PBEsol predicts that orthorhombic Sn2SiGeO8 [Cmmm, #65] (at a pressure of 8 GPa) has a computed band gap of 1.81 eV. PBE gives trigonal Pb2SnSe2Te [P3m1, #156] (at a pressure of 1.5 GPa) a computed band gap of 0.20 eV. PBE gives SnSiGe2 [P-4m2] (-3% uniaxial strain along [100]) a computed band gap of 0.00 eV. WC predicts that orthorhombic HfZrTi2O8 [Cmm2, #35] has a computed band gap of 2.35 eV. r2SCAN predicts that rhombohedral AuFeOS [R3m, #160] (under biaxial strain of -1.2% in the (0001) plane) has a computed band gap of 0.00 eV. PBE predicts that BaCo2As2 [I4/mmm] (+3% biaxial strain in the (001) plane) has a computed band gap of 0.00 eV. Experimentally, unstrained BaCo2As2 (I4/mmm) has a band gap of 0 eV (metallic, no gap). PBEsol+D3 gives In2PBr [R3m] a computed band gap of 1.07 eV. LDA (VWN) predicts that tetragonal SnGe [I-4m2, #119] (under biaxial strain of +1% in the (110) plane) has a computed band gap of 0.00 eV. PBEsol gives a sheet of ZrS2 (+4% uniaxial strain along a shortest lattice vector) a computed band gap of 1.21 eV. LDA predicts that chalcopyrite CuGaSe2 (under biaxial strain of -1.5% in the (001) plane) has a computed band gap of 0.22 eV. Experimentally, unstrained CuGaSe2 (chalcopyrite, I-42d) has a band gap of 1.7 eV (direct). PBE predicts that tetragonal Fe2PtPd [P4/mmm, #123] (spin-restricted) has a computed band gap of 0.00 eV. PBE gives Hf3CN [R-3] a computed band gap of 0.00 eV.